Computed values

Stillinger-Weber (force field) predicts that ordered Cd$_{0.75}$Zn$_{0.25}$Se (No. 115) (remark: without LO-TO splitting) has a highest optical phonon frequency at Γ of 306 cm^-1. r²SCAN+SOC gives Au2 Ge1 S1 Te2 (No. 156) an average DOS within approximately ±0.2 eV of the Fermi level of 0.459 states/eV per atom. PET-OMAD-S (machine-learned potential) predicts that B1 Cs1 N2 Na2 (No. 139) has a modulus of rigidity (Hill average) of 22.03 GPa, a Hill-averaged Young's modulus of 56.39 GPa, a c$_{11}$ of 71.47 GPa, a c$_{12}$ of 27.12 GPa, a c$_{13}$ of 31.61 GPa and a c$_{33}$ of 61.57 GPa. PBEsol predicts that ordered W$_{1.5}$Mo$_{0.5}$Co (No. 42) (on the lattice of Nb3MoCo2) has an average DOS within approximately ±0.2 eV of the Fermi level of 0.959 states/eV per atom, a free-carrier plasma energy averaged over all directions of 3.458 eV and a ρ × λ (directional average) of 10.86 10⁻¹⁶ Ω m². PBEsol gives Y6CoO12 (R-3) (remark: without LO-TO splitting) a highest optical phonon frequency at Γ of 596 cm^-1. r²SCAN gives As3 In4 N1 (No. 38) (-0.75% biaxial strain in the (001) plane) an average DOS within approximately ±0.2 eV of the Fermi level of 0.124 states/eV per atom, an E$_{strained}$ − E$_{unstrained}$ of 0.657 meV atom⁻¹ and a half-trace of the in-plane stress tensor (compression negative) of -0.578 GPa. MACE-MPA-0 (machine-learned potential) gives Ag1 Ba2 (No. 139) a bulk modulus B$_0$ of 15 GPa. LDA predicts that Bi1 O1 S2 Sb1 (No. 129) has an E$_f$ of -0.8 eV/atom. rSCAN predicts that Fe2 Nb1 Zr1 (No. 123) has a calculated band gap of 0.0 eV. HISS predicts that C1 Ga1 Hf2 (No. 166) has a frequency of the lowest Γ-point optical mode (negative values denote imaginary frequencies) of 121.9 cm^-1. M06-HF predicts that ordered Cd$_{0.5}$Hg$_{0.5}$S (No. 115) (at 8 GPa) has a calculated band gap of 6.0 eV. HISS predicts that MgHgS2 (Pmn21) (remark: without LO-TO splitting) has a highest optical phonon frequency at Γ of 379 cm^-1. SevenNet-0 (machine-learned potential) predicts that LuNbO4 (F-43m) has an atomic volume of 32 Å³/atom. PET-OMat-S (machine-learned potential) predicts that B2 RhAl (-1% uniaxial strain along [110]) has an E$_{strained}$ − E$_{unstrained}$ of 1.052 meV atom⁻¹ and a uniaxial stress (tension positive) of -2.465 GPa. r²SCAN gives Al2 N4 Zn1 Zr1 (No. 6) an atomic volume of 12 Å³/atom. In the lab, unstrained In2 O3 (cubic bixbyite, Ia-3) shows a band gap of 2.9 eV. PBEsol predicts that In2 O3 (No. 12) (on the lattice of Y2O3) (remark: doubtful: the gap is so narrow that the bands may be crossed or inverted) has a calculated band gap of 0.1 eV.